crystal; space group; case; theory; remark; V/N [A^3/atom]; experiment
tetragonal BaMgSiSn₂; I-4m2; -; hybrid DFT (HSE06); -; 28.6; -
orthorhombic ordered Mg₀.₇₅Zn₀.₂₅Te; Pmm2; -; WC; -; 32.1; -
monoclinic YAcNa₂Se₄; P2/m; -; optB86b-vdW; -; 27.7; -
tetragonal Pd₈Mo; I4/mmm; -; DFT (r2SCAN); -; 14.9; -
tetragonal AlAs (aluminum arsenide); P4₂/mnm; -; hybrid DFT (HSE06); -; 24.1; AlAs (F-43m): volume 22.67 Å³/atom (diffraction)
Cu3Au-type InPt₃; -; +0.8% isotropic strain within the (111) plane; hybrid DFT (HSE06); -; 16.2; unstrained InPt3 (Pm-3m): volume 15.86 Å³/atom (diffraction)
rhombohedral PbFrF₃; R3c; -; DFT-PBEsol; -; 22.3; -
cubic Hg₃PbTe₄; P-43m; -; DFT (r2SCAN); -; 38.6; -
monoclinic Ga₄In₂AsP₃Sb₂; C2; -; optB88-vdW; -; 26.4; -
rhombohedral NiLuF₆; R-3; -; DFT-PBEsol; -; 14.0; -
MgYPt4; F-43m; -; PET-OMat-S (machine-learned potential); -; 18.2; -
Au2CaSnS3Te; Cm; -; WC; -; 26.0; -
In3Al2As4Sb; R3m; -; TM; -; 26.9; -
tetragonal AgTi₂ZrN; P4/mmm; uniaxial strain ∥ [110]: +1%; PET-OMAD-S (machine-learned potential); -; 15.0; -
rhombohedral ordered Cd₀.₂Hg₀.₆Zn₀.₂S; R3m; pressure: 1.5 GPa; BEEF-vdW; -; 25.3; -
rhombohedral La₂MgSiO₆; R-3; -; DFT (r2SCAN); -; 11.1; -
tetragonal InRhHf₄; P4/mmm; -; hybrid DFT (HSE06); -; 20.5; -
ZrNbPd2Ga2; Pm; -; PET-OMat-S (machine-learned potential); -; 16.6; -
Na2SrI4; C2/m; -; DFT (r2SCAN); -; 40.7; -
orthorhombic BiCoTe; Pmn2₁; -; DFT-PBEsol; -; 21.6; -
rhombohedral ordered Mg₀.₄Zn₀.₆S₀.₄Se₀.₆; R3m; -; PET-OMAD-S (machine-learned potential); -; 22.4; -
hexagonal ordered Cs₂NaP₀.₅As₀.₅; P-6m2; -; PET-MAD-S 1.6 (machine-learned potential); -; 39.7; -
MgCdO2; R-3m; +0.8% biaxial strain in the (0001) plane; PBEsol+D3(BJ); -; 11.0; -
trirutile-type magnesium tantalate; -; uniaxial strain ∥ [110]: +1.6%; MACE-MPA-0+D3(BJ) (machine-learned potential); -; 11.7; unstrained MgTa2O6 (P42/mnm): volume 11.38 Å³/atom (diffraction)
LiS8; P-1; at 6 GPa; HSE06+D3(BJ); -; 16.9; -
Rb2AsI5; I4mm; -; DFT (r2SCAN); -; 47.0; -
C40 chromium disilicide; -; -; SevenNet-0 (machine-learned potential); -; 11.9; volume 12.02 Å³/atom (diffraction)
HfW2N; Cmmm; -; r²SCAN-L; -; 14.7; -
monoclinic ordered CuGaSe₀.₅S₀.₅Te; C2; -; r²SCAN+D3(BJ)-ATM; -; 23.3; -
orthorhombic LiOH (lithium hydroxide); Ama2; -; DFT (r2SCAN); -; 7.7; LiOH (P4/nmm): volume 9.08 Å³/atom (diffraction)
Sr3As2; P-3m1; -; DFT (r2SCAN); doubtful: it relaxed to a cell whose proportions differ from the given one's by over 8%; 33.6; -
tetragonal GaCo₂Y₃; P4/mmm; -1.5% isotropic strain within the (001) plane; DFT (r2SCAN); -; 20.4; -